Computed values

TiHfCN in R3m by PBEsol → lattice parameter a 3.124 Å, cell parameter along the c axis 15.25 Å
2H-WTe<sub>2</sub>, ultrathin sheet, 1 layer thick by PBE+rVV10L → IP 4.73 eV
intermetallic Fe<sub>2</sub>CoMn in P4/mmm, (110) surface, film thickness 7.8 Å by PBE → total DOS at the Fermi energy 1.159 states/eV per atom, DOS spin polarization near E<sub>F</sub> 16.75 %, largest local spin magnetic moment μ<sub>spin</sub> 2.819 μ_B
GaAl2N3 in P3m1, neutral Al-on-Ga antisite, under +2% of biaxial strain in the (0001) plane ({111} on the underlying cubic axes), 24-atom cell by HSE06@PBE → calculated largest energy gap near the Fermi level 4.109 eV, calculated energy gap between occupied and unoccupied states 4.109 eV [lab value: GaAl2N3 (alloy, P63mc): band gap 4.87 eV (film, optical transmittance and reflectance)]
intermetallic CoCu<sub>2</sub> in Fm-3m, (110) surface, film thickness 9.8 Å by PBE → electronic density of states near the Fermi level (within about 0.2 eV) 1.185 states/eV per atom, DOS spin polarization near E<sub>F</sub> -77.83 %, largest local spin magnetic moment μ<sub>spin</sub> 1.825 μ_B
TaSnS<sub>2</sub> (tantalum tin sulfide) in P6<sub>3</sub>/mmc by r²SCAN (remark: doubtful) → electronic density of states near the Fermi level (within about 0.4 eV) 0.247 states/eV per atom
ordered In<sub>0.5</sub>Ga<sub>0.5</sub>S, ultrathin sheet by PBEsol (remark: doubtful) → EA 4.15 eV
ordered InP<sub>0.75</sub>As<sub>0.25</sub> in Amm2, neutral antisite P on the As sublattice, 32 atoms per supercell by PBE0@PBE → calculated largest energy gap near the Fermi level 1.720 eV, calculated energy gap between occupied and unoccupied states 1.720 eV
YTi<sub>2</sub>AlN<sub>4</sub> (yttrium titanium aluminum nitride) in P-42m by PET-MAD-S 1.6 (machine-learned potential) → bulk elastic modulus 176 GPa
B2 O3 in R-3c, ultrathin sheet, 1 layer thick by LDA → calculated minimum vertical band gap 5.780 eV
InAlSbAs in P3m1, (11-20) surface, 19.7 Å film by PBEsol0 → EA 4.02 eV
rutile MgF2 in P42/mnm, (100) surface, 7.0 Å film by PBEsol+D3 → calculated VBM–CBM gap 6.31 eV [lab value: bulk MgF2 (P42/mnm): band gap 12.4 eV (reflectance)]
C1 Hf1 Si1 Ti1 in Pmc2<sub>1</sub>, (010) surface, film thickness 9.6 Å by PBE → work function 3.95 eV
C6 Ge2 Pb3 Si1 in P31m, neutral missing Pb atom, 36 atoms per supercell by r²SCAN+rVV10 (remark: doubtful) → net μ<sub>spin</sub> per cell 2 μ_B
Cd3Hg2Te5 in I-4m2, (100) surface, 4.6 Å film by PBEsol → calculated minimum vertical band gap 1.463 eV
SrZn<sub>2</sub>P<sub>2</sub> (strontium zinc phosphide) in P-3m1, Au atom occupying a Zn lattice site, 1 out of 12 by MACE-MPA-0 (machine-learned potential) → ΔE<sub>sub</sub> 0.62 eV
SnHgSe2 in Cm, sheet, 2 layers by PBE+D3 → directionally averaged hole effective mass (harmonic mean) 1.574 m_e
2-MnP<sub>4</sub>, (010) surface, film thickness 21.4 Å by MACE-MPA-0 (machine-learned potential) → surface energy γ 0.76 J/m^2
C1 N1 Zr2 in P4/mmm, (110) surface, film thickness 4.7 Å by PBE → electronic density of states near the Fermi level (within about 0.2 eV) 0.312 states/eV per atom
Ge1 Pb1 Sn2 in P3m1, (11-20) surface, film thickness 9.0 Å by PBEsol (remark: doubtful) → electronic density of states near the Fermi level (within about 0.2 eV) 0.321 states/eV per atom
Mg3Zn2CdO6 in P31m, (10-10) surface, 10.0 Å film by r²SCAN → IP 6.06 eV
ordered NaCl<sub>0.5</sub>Br<sub>0.5</sub> in R-3m by PET-OMAD-S (machine-learned potential) → mean atomic volume 24.1 Å³/atom
ordered Ga<sub>0.5</sub>Al<sub>0.5</sub>P in P-4m2, (100) surface, film thickness 9.7 Å by HSE06@PBE → EA 4.22 eV
CaRuO<sub>3</sub> (calcium ruthenium oxide) in I4/mcm by MACE-MPA-0 (machine-learned potential) → mean atomic volume 11.8 Å³/atom [lab value: CaRuO3 (Pnma): volume 11.29 Å³/atom (diffraction)]